Compound & Space group & Method & Result \\
\hline
monoclinic AgIn(SO$_{4}$)$_{2}$ & C2/m, #12 & HSE & magnetic moment 0.00 Bohr magnetons per atom \\
cubic TlMgF$_{3}$ & Pm-3m, #221 & a hybrid's calculation of manganese's light (HSE06 ΔSCF on r2SCAN+U's structure, scaled to measurement) & Mn²⁺ emission energy 2.25 eV \\